First-principles data

CoAl4 (Cmmm) | r2SCAN | E_f -0.23 eV atom⁻¹; vs experiment: CoAl4 (phase not stated): formation enthalpy = -38.5 kcal/mol, or -0.334 eV/atom (298 K)
DyAlB4 (P6/mmm) | r2SCAN | E_f -0.34 eV atom⁻¹
Ca2Nb2O7 (P21) | HSE06 | E_f -3.03 eV atom⁻¹; vs experiment: formation enthalpy = -3346 kJ/mol (298.15 K)
HgCd3In2As2S4 (P1) | HSE06 | E_f -0.53 eV atom⁻¹
Fe7Sn (Im-3m) | r2SCAN | E_f 0.07 eV atom⁻¹
Li18ZnNi3Mn4(CO3)8F18 (P-1) | r2SCAN | E_f -2.31 eV atom⁻¹
Hg8ZrTi7O24 (R3) | r2SCANh | E_f -2.11 eV atom⁻¹
Hf3Au4Sn4 (I-42m) | r2SCAN | E_f -0.43 eV atom⁻¹
CaPb2SnSe4 (P4/mmm) | r2SCAN+rVV10 | E_f -1.02 eV atom⁻¹
KAgIn2Se4 (R-3m) | r2SCAN+rVV10 | E_f -0.77 eV atom⁻¹
Y2PaCo2 (C2/c) | PBEsol | E_f -0.34 eV atom⁻¹
BaRu2O6 (P-31m) | r2SCAN | E_f -1.68 eV atom⁻¹
Zr3TiNb4O12N4 (Cm) | HSE06 | E_f -2.61 eV atom⁻¹
germanium monoarsenide (R3m) | r2SCAN+rVV10 | E_f -0.04 eV atom⁻¹
NiPd2O3 (Cccm) | r2SCAN+U | E_f -0.80 eV atom⁻¹
LaIrB (Cmce) | r2SCAN | E_f -0.75 eV atom⁻¹